With r2SCAN+U, we obtain for Cs₂Fe₂O(PO₄)₂ [P1̄, no. 2] a volume of 17.4 Å³ per atom. With r2SCAN, we obtain for ErNi2P2 [I4/mmm] a volume of 13.7 Å³ per atom. With r2SCAN+rVV10, we obtain for SbBO3 [Cc] a volume of 13.7 Å³ per atom. With r2SCAN, we obtain for Pd₂SnBi [Pbcm, no. 57] a volume of 21.4 Å³ per atom. Calculations on Cs₂Mn₃Te₄ [Ibam, no. 72] with r2SCAN+rVV10 yield a volume of 34.7 Å³ per atom. In experiments on it, the volume is 35.18 Å³/atom (108 K, diffraction). Calculations on Ac(OH)Br2 [P21/m] with r2SCAN+rVV10 yield a volume of 22.2 Å³ per atom. With r2SCAN, we obtain for Ti6CrRh5 [Cmmm] a volume of 14.5 Å³ per atom. Calculations on Rb₂C₃O₃N₃H [Cmcm, no. 63] with r2SCAN yield a volume of 13.7 Å³ per atom.